First-principles data

Ba10InAl10Sn (Pmm2) was studied in r2SCAN+SOC (remark: doubtful: it includes the strain energy of another functional's geometry), where its formation enthalpy equals -0.4 eV per atom.
Within PBEsol, matlockite-type SrFCl (P4/nmm) (+1.5% uniaxial strain along [100]) is found to have a frequency of the lowest Γ-point optical mode (negative values denote imaginary frequencies) of 103.4 1/cm, a relative permittivity εr (electronic contribution, averaged over directions) of 2.983 and a zero-frequency electronic refractive index (directional average) of 1.727. In experiments on unstrained SrFCl (P4/nmm), the refractive index is 1.644 (at 589 nm, in the basal plane, grain immersion in white light). In experiments on unstrained SrFCl (P4/nmm), the electronic permittivity is 2.645 (along c).
Within PBE, InGaSe3 (R-3, #148) is found to have a ρ of 5.721 g/cm^3, a mean nearest-neighbour distance of 2.619 angstrom, a lattice constant a of 6.784 angstrom, a lattice parameter c of 18.42 angstrom and an average nearest-neighbor distance at the 4-coordinate Se site of 2.724 angstrom.
Within PBEsol, Mn3Ni2Si (Fd-3m, #227) is found to have a total magnetic moment per atom of 1.8 μ_B/atom.
Within PBEsol, half-Heusler CePtBi is found to have a total magnetic moment per atom of 0.3 μ_B/atom.
Within PBE+D3(BJ), SbGaSe2Te (Pm, #6) (under uniaxial strain of +1.5% in the [100] direction) is found to have a cell volume per atom of 26 Å3/atom.
Within PBE, Sn2STe (P4/mmm, #123) is found to have a cell volume per atom of 29 Å3/atom.
Within PBE, Ge2Sb2Te5 (Cm) (+2% uniaxial strain along [001]) is found to have a longest Ge bond length in the first coordination shell of 3.443 angstrom and a ⟨ε⊥⟩ of -0.328 %.
RuCoNi2Al4 (R-3m, #166) (-1.6% equibiaxial strain in (0001)) was studied in LDA, where its N(E) within ~0.2 eV of EF equals 0.658 states/eV per atom and its largest local magnetic moment (spin contribution) equals 0.001 μB.
Within PBEsol, AlGa3Bi4 (P-43m, #215) is found to have a frequency of the lowest Γ-point optical mode (negative values denote imaginary frequencies) of 29.75 1/cm.
Within PBE, KAuSeO6 (P312) is found to have a total (electronic + ionic) dielectric constant of 9.
Within PBE, Si4GeC3 (P-43m) (-1% biaxial strain in the (001) plane) is found to have a cell volume per atom of 13 Å3/atom.
Zn2SiGeN4 (Pc, #7) (under biaxial strain of +2% in the (001) plane, other dimensions fixed) was studied in HSE06@PBE, where its calculated band gap equals 3.8 eV.
Within PBEsol, Zr2Ti3N5 (R-3m) (at 4.5 GPa) is found to have a N(E) within ~0.2 eV of EF of 0.383 states/eV per atom.
Hf3Zr3C4 (P3m1, #156) was studied in r2SCAN, where its formation enthalpy equals -0.9 eV per atom.
Ti3Mo3Co7 (R3m, #160) (+0.75% equibiaxial strain in (11-20)) was studied in LDA, where its N(E) within ~0.4 eV of EF equals 1.405 states/eV per atom.
Within PBE+D3(BJ), As2Se3 (R-3m, #166) is found to have a calculated band gap of 0.2 eV. In experiments on As2Se3 (phase not stated), the optical gap is 1.78 eV (single crystal, 298 K, photon energy where absorption coefficient is 100 cm-1).
Cs2HfVBr6 (P-3m1, #164) was studied in r2SCAN, where its N(E) within ~0.2 eV of EF equals 0.367 states/eV per atom, its spin polarization near the Fermi level equals -99.86 % and its largest local magnetic moment (spin contribution) equals 2.084 μB.
Within r2SCAN0, CsKNb2O6 (P4/mmm) is found to have a calculated minimum direct energy gap of 3.565 eV.
InBP2 (P3m1, #156) was studied in PBEsol, where its ρ equals 4.396 g/cm^3, its mean nearest-neighbour distance equals 2.123 angstrom, its lattice constant a equals 3.601 angstrom, its lattice parameter c equals 6.309 angstrom and its average nearest-neighbor distance at the 4-coordinate In site equals 2.451 angstrom.
AgInSi (I4mm, #107) was studied in r2SCAN+rVV10 (remark: doubtful: it includes the strain energy of another functional's geometry), where its formation enthalpy equals 0.4 eV per atom.
Ta3NbO10 (Pm, #6) (+3.6% equibiaxial strain in (001)) was studied in LDA, where its effective mass of electrons equals 1.19 mₑ.
MgZn3O4 (I-42m) (-3% biaxial strain in the (100) plane) was studied in PBE, where its lattice parameter c equals 8.949 angstrom, its ρ equals 4.907 g/cm^3, its mean nearest-neighbour distance equals 1.980 angstrom, its shortest O–neighbor distance in the first coordination shell equals 1.973 angstrom, its longest O bond length in the first coordination shell equals 1.993 angstrom and its strain perpendicular to the (100) plane equals 4.165 %.
Na2O (Pn-3m, #224) was studied in PET-OMat-S (machine-learned potential), where its polycrystalline longitudinal elastic wave velocity vl equals 5.512 km s⁻¹, its polycrystalline transverse sound velocity equals 3.244 km s⁻¹ and its ΘD (elastic) equals 384.7 K.
InGaN2 (P3m1, #156) (at 6 gigapascals) was studied in PBE, where its cell volume per atom equals 13 Å3/atom.
Within WC, ZnSiN2 (P3m1) (at 3 GPa) is found to have a calculated minimum direct energy gap of 0.821 eV.
Within PBEsol, Al2Se3 (R3, #146) (+0.75% equibiaxial strain in (0001)) is found to have an effective mass of electrons of 0.17 mₑ.
Within PBE, Ba2ZrHfO6 (P4/mmm, #123) is found to have a formation enthalpy of -3.3 eV per atom.
Within PBEsol, CuAlNBr (I212121, #24) (+1.6% equibiaxial strain in (001)) is found to have a cell volume per atom of 16 Å3/atom.
Within PBEsol, Li2Fe3TeO8 (P63mc, #186) (at 3 gigapascals) is found to have a N(E) within ~0.4 eV of EF of 0.602 states/eV per atom, a spin polarization near the Fermi level of -27.60 % and a largest local magnetic moment (spin contribution) of 3.283 μB.
Within rSCAN, zinc-blende AlSb is found to have a GH of 32.89 GPa, a VRH-averaged elastic modulus E of 82.45 GPa, a c11 of 86.55 GPa, a c12 of 40.40 GPa and a c44 of 41.70 GPa. In experiments on it, the shear modulus is 31.9 GPa, the Young's modulus is 79.4 GPa (zincblende, isotropic polycrystal average), the C11 is 87.7 GPa (cubic), the C12 is 44.2 GPa (ZnS type, single crystal, adiabatic) and the C44 is 41.6 GPa (cubic ZnS structure).
Within r2SCAN, NaLiSb2Se4 (Pmm2, #25) (under uniaxial strain of +2% in the [001] direction) is found to have a lattice constant a of 4.062 angstrom, a b lattice parameter of 5.689 angstrom, a lattice parameter c of 8.705 angstrom, a ρ of 4.865 g/cm^3, a mean nearest-neighbour distance of 2.757 angstrom and a shortest Li–neighbor distance in the first coordination shell of 2.654 angstrom.